Simulation summary

crystal, symmetry, system, method, remark, result, measured
MgZnSSe, P63mc, at 4 GPa, DFT-PBEsol, -, "κ_l,avg (300 K) 9.119 W m⁻¹ K⁻¹; 300 K lattice thermal conductivity (LTC) transverse to the c axis 10.70 W m⁻¹ K⁻¹; lattice thermal conductivity in the c direction at 300 K 5.959 W m⁻¹ K⁻¹; mean phonon thermal conductivity κ_ph at 300 K, excluding phonon-isotope scattering 9.438 W m⁻¹ K⁻¹", -
Cd₄K₂RbCsAs₄, C2/m, [001] axis strained uniaxially by +1.2%, DFT (r2SCAN), -, largest Rb–ligand distance in the first coordination shell 3.896 Å; strain averaged over the two transverse directions -0.321 %, -
InAu₂Hf, Fm-3m, -, WC, doubtful, avg. Fermi velocity v_F 7.985 10⁵ m/s, -
VZrHf₂N₄, P3m1, in the unit cell of Hf₂ZrTaN₄, DFT-PBEsol, -, DOS within ~0.2 eV of E_F 0.511 states/eV per atom, -
CuPtLa₂, Amm2, "(100) biaxial strain, ε = -1.2%", mBEEF, -, DOS within ~0.2 eV of E_F 0.861 states/eV per atom; avg. Fermi velocity v_F 3.910 10⁵ m/s, -
NiCo₅Sc₂B₄, Cmmm, -, r2SCAN+rVV10, -, E_form -0.50 eV per atom, -
Ba₃NF₃, P2₁/m, -, GLLB-SC, doubtful, directional harmonic mean hole mass ⟨1/m_h*⟩⁻¹ 3.497 mₑ, -
Nb₂B, R-3m, -, DFT-PBEsol, without LO-TO splitting, ω_max(Γ) 880 cm^-1, -
Bi₂Te₃ (bismuth(III) telluride), C2/m, -, BEEF-vdW, -, average volume per atom 37.5 A^3/atom, Bi2Te3 (R-3m): volume 33.87 Å³/atom (diffraction)
hcp elemental silver, -, -, GFN1-xTB (tight binding), -, average volume per atom 18.9 A^3/atom, volume 17.81 Å³/atom (diffraction)
ordered AlP₀.₆As₀.₄, Imm2, -, DFT-PBEsol, -, longitudinal sound speed in the polycrystalline material 6.875 km s⁻¹; transverse wave speed c_T in a polycrystalline solid 3.840 km s⁻¹; elastic-constant Debye temperature T_D 458.4 K, -
ordered Ga₀.₈₇₅Al₀.₁₂₅, Fm-3m, -, DFT-PBEsol, -, average volume per atom 17.5 A^3/atom, -
ordered Sn₀.₅Si₀.₁₂₅Ge₀.₃₇₅, P3m1, -, MS-B86bl, -, DOS within ~0.2 eV of E_F 0.020 states/eV per atom, -
Al₂MgCa₂Se₆, P1, -, DFT-PBEsol, -, ε(0) 8.7, -
Zn₂CaP₂, P-3m1, [11-20] axis strained uniaxially by +1.5%, optB88-vdW, -, computed direct band gap 0.809 eV, -
MgSrSe₂, R-3m, "ε_biax = +1.5% in the (0001) plane, all other strains zero", hybrid DFT (HSE06), -, computed E_g 3.00 eV, -
hexagonal BaBr2, P-62m, +1.5% uniaxial strain along [1-100], DFT-PBEsol, -, minimum optical phonon frequency ω_min at the Γ point (imaginary modes negative) 39.57 cm^-1; mean high-frequency relative permittivity 3.885; n_∞ (orientational average) 1.971, "unstrained BaBr2 (orthorhombic, Pnma): refractive index 1.75 (at 589 nm)"
SrSn2Sb2, R-3m, on the lattice of SrAl2Sb2, hybrid DFT (HSE06), -, DOS within ~0.2 eV of E_F 0.254 states/eV per atom, -
BaSe₂ (barium diselenide), I4/mmm, -, DFT-PBEsol, -, average volume per atom 31.8 A^3/atom, BaSe2 (C2/c): volume 33.10 Å³/atom (diffraction)
Cr₂NbC₂N, Amm2, -, PBEsol+DMFT, -, maximum long-time d-shell magnetic moment in the paramagnetic phase 0.094 μ_B; largest instantaneous d-shell moment m_inst 1.865 μ_B; quasiparticle mass enhancement 1.207, -
YGeS, P4/nmm, -, DFT-PBEsol, -, "bulk resistivity × MFP, basal plane 10.79 10⁻¹⁶ Ω m²; c-axis resistivity–mean free path product 123.9 10⁻¹⁶ Ω m²; ν (Hill average) 0.244; longitudinal sound speed in the polycrystalline material 5.486 km s⁻¹; transverse wave speed c_T in a polycrystalline solid 3.191 km s⁻¹; elastic-constant Debye temperature T_D 387.1 K", -
8H-zinc(II) sulfide, P6₃mc, "ε_biax = +1.6% in the (11-20) plane, all other strains zero", GW (G0W0@r2SCAN), -, computed direct band gap 3.438 eV, "unstrained ZnS (8H, P63mc): band gap 3.83 eV"
NiIrCoAl, Pmmm, -, WC, -, DOS within ~0.2 eV of E_F 1.231 states/eV per atom; avg. Fermi velocity v_F 2.537 10⁵ m/s; near-E_F spin polarization -25.08 %; maximum site-projected spin moment 1.040 μ_B, -
CuK₄CsO₂S, P4/mmm, -, DFT-PBEsol, -, average volume per atom 27.6 A^3/atom, -
Co₂CsP₂, I4/mmm, -, vdW-DF3-opt1, -, average volume per atom 18.9 A^3/atom, -
SnCdCu₂STe₃, Cm, at 1 GPa, DFT (LDA), -, computed E_g 0.00 eV, -
Sr2NiCuSb2, P-6m2, -, DFT-PBEsol, -, E_form -0.67 eV per atom, -
Al₄InN₂P₃, R3m, -, HISS+SOC, -, computed direct band gap 1.118 eV; directional harmonic mean hole mass ⟨1/m_h*⟩⁻¹ 0.386 mₑ, -
ZnBeGe₂As₄, I-4, under +6.75% shear between [100] and [001], WC, doubtful: the gap is so narrow that the bands may be crossed or inverted, computed direct band gap 0.367 eV, -
MgVGe, P4/nmm, at 6 GPa, vdW-DF3-opt1, -, computed E_g 0.00 eV, -
Co2NiCdN, P4/mmm, on the lattice of Co2NiZnN, WC, -, magnetization M 0.34 μB per atom, -
Tl₂Ga₂In₃P₇, R3m, -, PET-OMat-S (machine-learned potential), -, elastic constant C44 27.81 GPa; ν (Hill average) 0.268; longitudinal sound speed in the polycrystalline material 4.376 km s⁻¹; transverse wave speed c_T in a polycrystalline solid 2.464 km s⁻¹; elastic-constant Debye temperature T_D 277.8 K, -